Calculated properties

Within DFT-LDA, NiPt3Si4 (R3) is found to have a N(E) within ~0.2 eV of E_F of 0.336 states/eV per atom. LuYO3 (P3m1) (P3m1 ordered phase, 17% dissimilar pairs) was studied in HSEsol, where its calculated bandgap equals 5.46 eV. InB2AlP4 (Amm2) (+1% uniaxial strain along [001]) was studied in GGA-PBE (remark: doubtful), where its electron effective mass equals 0.51 mₑ. Within WC, a nanosheet of VSSe is found to have a N(E) within ~0.2 eV of E_F of 0.594 states/eV per atom, a spin polarization near E_F of -2.55 % and a maximum atom-resolved spin moment of 0.536 Bohr magnetons. TaWCN (R3m) was studied in PET-MAD-S 1.6 (machine-learned potential) (remark: without LO-TO splitting), where its highest-frequency Γ mode without LO–TO splitting equals 726 cm⁻¹. Within BLYP, GeTiO4 (Cmmm) is found to have a formation energy from the elements of -2.46 eV per atom. Within PET-OMat-S (machine-learned potential), Au5HBr4 (I4/mmm) (remark: doubtful: it includes the strain energy of another functional's geometry) is found to have a formation energy from the elements of -0.05 eV per atom. ZrTiVN (P-6m2) was studied in WC, where its N(E) within ~0.2 eV of E_F equals 1.142 states/eV per atom. Experimentally, unstrained BiSe (Fm-3m) has a volume of 26.87 Å³/atom (diffraction). Within PBE+D3(BJ), nevskite (bismuth monoselenide) (-4.5% equibiaxial strain in (0001)) is found to have a volume of 28.1 Å³ per atom. ordered Sn0.25Si0.25Ge0.5 (R3m) (under uniaxial strain of +0.8% in the [0001] direction) was studied in GGA-PBE, where its volume equals 25.9 Å³ per atom. Ga3B3N5As (P3m1) (-0.8% equibiaxial strain in (0001)) was studied in PBE+D3(BJ) (remark: doubtful), where its N(E) within ~0.4 eV of E_F equals 0.114 states/eV per atom. Within r²SCAN, CrCdCa2O5 (Cc) is found to have a total magnetic moment per atom of 0.23 Bohr magnetons per atom. Within WC, Al3Co (P4/mmm) (biaxially strained by +2.4% in the (001) plane, cell otherwise fixed) is found to have a N(E) within ~0.2 eV of E_F of 0.510 states/eV per atom and an average v_F of 5.321 10⁵ m/s. Within GGA-PBE, Sn3ZrS8 (R-3m) (under uniaxial strain of -2% in the [0001] direction) is found to have a volume of 24.1 Å³ per atom. CsCl-type cesium auride (under uniaxial strain of -2% in the [110] direction) was studied in PBE+SOC, where its calculated direct band gap equals 1.518 eV. aluminum tantalate (AlTaO4) (Cmmm) (sheared by +3.6% between the [100] and [001] axes) was studied in GGA-PBE, where its lowest zone-center optical phonon frequency (negative if imaginary) equals 92.84 cm⁻¹.